PBE predicts that monoclinic Sr$_{2}$GaTaO$_{6}$ (space group #12) (on the lattice of Sr2InTaO6) has a mean distance to the nearest neighbour of 2.172 Å and a mean distance from the Ga site to its 6 nearest neighbours of 2.091 Å.

HSE06@PBE gives hexagonal PbBeSSe (space group #186) a computed band gap of 0.78 eV.

TASK predicts that trigonal ordered Al$_{0.5}$Ga$_{0.5}$N (space group #156) (-0.5% uniaxial strain along [1-100]) has a hole mass (harmonic mean over directions) of 0.725 m_e.

LAK predicts that monoclinic AgSe (space group #15) has a density of states within about 0.4 eV of the Fermi level of 0.363 states/eV per atom.

PBE predicts that rock-salt CsCl (remark: without LO-TO splitting) has a highest zone-center phonon of 87 cm-1. When CsCl (Pm-3m) is measured, the highest zone-centre phonon is 101 cm⁻¹ (film, far-infrared transmission).

vdW-DF-C09 gives LiCo3O6 (space group C2/m) (+2% biaxial strain in the (001) plane, other dimensions held) a magnetic moment of 0.20 μB/atom.

optB88-vdW gives hexagonal HfSSe (space group #187) a volume of 23.8 Å³/atom.

PBEsol gives trigonal ordered In$_{0.5}$Al$_{0.5}$N (space group #156) (+0.75% uniaxial strain along [1-100]) a hole mass (harmonic mean over directions) of 0.416 m_e, an energy relative to the unstrained cell of 0.417 meV/atom and a uniaxial stress, positive in tension of 1.547 GPa.

MACE-MPA-0+D3(BJ) (machine-learned potential) gives tetragonal Sn$_{2}$CO$_{2}$ (space group #119) (remark: doubtful: the cell is unstable against strain in DFT) a shear modulus (Hill average) of 24.23 GPa, a Young's modulus (Hill average) of 66.38 GPa, an elastic constant C11 of 216.9 GPa, an elastic constant C12 of 74.65 GPa, an elastic constant C13 of 62.04 GPa and an elastic constant C33 of 70.59 GPa.

PBEsol gives rhombohedral CrVO$_{3}$ (space group #161) (+1% biaxial strain in the (0001) plane, other dimensions held) a mean distance to the nearest neighbour of 1.950 Å, a shortest distance from V to its first shell of neighbours of 1.948 Å and a longest distance from V to its first shell of neighbours of 2.016 Å.

PBE gives a two-dimensional structure of HfSeTe (+3% biaxial strain in its plane) an ionization potential of 4.97 eV.

PBEsol gives orthorhombic ordered Sn$_{0.5}$Ge$_{0.25}$Si$_{0.25}$ (space group #25) (remark: without LO-TO splitting) a highest zone-center phonon of 341 cm-1.

PBE gives a two-dimensional structure of MoReS$_{4}$ (-1.6% biaxial strain in its plane) a work function of 4.51 eV.

LDA gives tetragonal Cs$_{4}$TiSnCl$_{12}$ (space group #123) an electron effective mass of 2.56 m_e.

rVV10 predicts that cubic Fe (space group #225) (remark: doubtful) has a volume of 10.3 Å³/atom. In experiments on Fe (Im-3m), the volume is 11.77 Å³/atom (300 K, diffraction).

PBEsol gives orthorhombic HfZrTi$_{2}$O$_{8}$ (space group #25) a formation energy of -3.28 eV/atom.

HSE06 predicts that a two-dimensional structure of ordered TiCl$_{1.5}$Br$_{1.5}$ (remark: doubtful) has an electron affinity of 4.38 eV.

PET-OMat-S (machine-learned potential) predicts that orthorhombic Al$_{3}$PAs$_{2}$ (space group #36) (-1.5% uniaxial strain along [010]) has a volume of 22.4 Å³/atom.

PBE gives infinite-layer CaCoO$_{2}$ (space group #123) (-0.8% uniaxial strain along [100]) a magnetic moment of 0.50 μB/atom.

r²SCAN gives rhombohedral KNbS$_{3}$ (space group #160) a formation energy of -1.18 eV/atom.

LDA gives B2 PdAl (space group #221) (at 10 GPa) a density of states within about 0.2 eV of the Fermi level of 0.306 states/eV per atom and a mean Fermi velocity of 10.04 10⁵ m/s.

r²SCAN+rVV10 gives GeBiSb3Te7 (space group P3m1) a hole mass (harmonic mean over directions) of 0.087 m_e.

PBE predicts that Bi-IV (space group #64) (+1.6% biaxial strain in the (001) plane, other dimensions held) has a density of states within about 0.2 eV of the Fermi level of 0.522 states/eV per atom.

r²SCAN predicts that tetragonal Ca$_{2}$TiSnO$_{6}$ (space group #123) (remark: doubtful) has a hole mass (harmonic mean over directions) of 1.146 m_e.

PBEsol gives hexagonal SrMnS$_{3}$ (space group #186) a magnetic moment of 0.58 μB/atom.

PBEsol gives hexagonal CaCdGeP$_{2}$ (space group #186) (+2% uniaxial strain along [11-20]) a mean transverse strain of -0.854 %.

PBEsol gives trigonal BeCd$_{3}$Zn$_{2}$S$_{6}$ (space group #156) an elastic Debye temperature of 279.5 K.

PBEsol gives tetragonal Sr$_{2}$RuFeO$_{6}$ (space group #123) a formation energy of -1.99 eV/atom.

PBE predicts that monoclinic CdZn$_{3}$S$_{3}$Se (space group #8) (+1.6% biaxial strain in the (001) plane) has a lattice constant a of 15.01 Å, a lattice constant b of 4.034 Å, a lattice constant c of 6.859 Å, a density of 4.410 g/cm³, a mean distance to the nearest neighbour of 2.404 Å and a shortest distance from Se to its first shell of neighbours of 2.502 Å.

MACE-MPA-0+D3(BJ) (machine-learned potential) gives tetragonal BaCaTiSnO$_{6}$ (space group #82) a lowest optical phonon at the zone centre (negative if imaginary) of -89.94 cm⁻¹.

r²SCAN predicts that monoclinic Cd$_{4}$AgGaO$_{6}$ (space group #10) (remark: doubtful) has a density of states within about 0.4 eV of the Fermi level of 0.092 states/eV per atom.

PBE+U predicts that monoclinic SrV$_{4}$O$_{8}$ (space group #12) has a volume of 14.4 Å³/atom.